DFT results

- rhombohedral Ti4NbCN4 (No. 160): BEEF-vdW calculated band gap 0.00 eV
- LaBiSc2O6 (Pmn21), on the lattice of LaBiIn2O6: HSE06 calculated band gap 4.34 eV
- tetragonal K2MgCl2Br2 (No. 139): HSE06 calculated band gap 5.66 eV
- orthorhombic Ir2Co3PtAl2 (No. 47), +0.5% biaxial strain in the (001) plane: HSE06 calculated band gap 0.00 eV
- Ga4AlAsBi4 (Imm2), on the lattice of Ga4AlAsSb4: r2SCAN calculated band gap 0.00 eV
- Ta4Te7S (Pm), +3% biaxial strain in the (001) plane: rev-vdW-DF2 calculated band gap 0.00 eV
- tetragonal Ta2MnFeIr2Al2 (No. 115): HSE06 calculated band gap 0.00 eV
- tetragonal InGa2 (No. 139), +3% uniaxial strain along [100], other dimensions held: HSE06 calculated band gap 0.00 eV
- orthoenstatite-type magnesium metagermanate: CAM-B3LYP calculated band gap 8.33 eV; vs experiment: optical gap = 5.68 eV (polycrystal, 295 K, diffuse reflectance)
- orthorhombic Cu2CdGeS2Te2 (No. 42), +1.5% uniaxial strain along [001], other dimensions held: HSE06 calculated band gap 0.81 eV
- tetragonal KGaTe2 (No. 122): r2SCAN calculated band gap 1.80 eV
- tetragonal Cr3FeCo4 (No. 139), -3% biaxial strain in the (001) plane: PBEsol (remark: doubtful) calculated band gap 0.00 eV
- tetragonal Ca2Pt2Pd2P3 (No. 119): optB88-vdW calculated band gap 0.00 eV
- orthorhombic Co6Pt2FeNi (No. 38): r2SCAN calculated band gap 0.00 eV
- trigonal MgP2O6 (magnesium metaphosphate) (No. 162), on the lattice of MgAs2O6: HSE12 calculated band gap 6.37 eV
- tetragonal MgAt2 (No. 122): HISS calculated band gap 3.83 eV
- Pb3CdSSe3 (Imm2), +2% uniaxial strain along [100], other dimensions held: rVV10 calculated band gap 0.84 eV
- monoclinic AuSn4InSb4 (No. 3), -1.5% uniaxial strain along [001]: PBEsol calculated band gap 0.00 eV
- monoclinic V2W2Mo3 (No. 12), -1.5% biaxial strain in the (001) plane: r2SCAN calculated band gap 0.00 eV
- cubic Cs2LiCoC6N6 (No. 225): DD-r2SCANH calculated band gap 9.28 eV
- LiZnCdGaSe4 (I-4), +2.25% biaxial strain in the (110) plane: GLLB-SC calculated band gap 2.43 eV
- rhombohedral RuCu3Al3 (No. 160), +2% uniaxial strain along [11-20]: HSE06 calculated band gap 0.00 eV
- zinc aluminate spinel, +3% shear strain between [001] and [110]: GLLB-SC calculated band gap 6.55 eV
- hexagonal Na3Ca3Sb2Bi (No. 189), on the lattice of Na3Sr3Sb2Bi: HSE06 calculated band gap 0.87 eV
- hexagonal tungsten carbide, -3% uniaxial strain along [11-20]: HSE12s calculated band gap 0.00 eV; vs experiment: unstrained WC (P-6m2): band gap = 0 eV (a metal, no gap)
- monoclinic Ni3AlAg2Cu9 (No. 8): HISS calculated band gap 0.00 eV
- tetragonal YTiNbIr2 (No. 119): HSE03 calculated band gap 0.00 eV
- AlGaNb2O8 (Cm), +1% uniaxial strain along [001]: evGW@r2SCAN calculated band gap 6.27 eV
- Ag3TaSSe3 (R3m), +2% biaxial strain in the (11-20) plane, other dimensions held: HSE06 calculated band gap 2.42 eV
- monoclinic Fr3CuAg2Sb2 (No. 12): HSE06 calculated band gap 1.72 eV
- rhombohedral Co5Pd3 (No. 160): OFR2 calculated band gap 0.00 eV
- cubic Ge3Cl8 (No. 219), at 6 GPa: mBJ calculated band gap 4.76 eV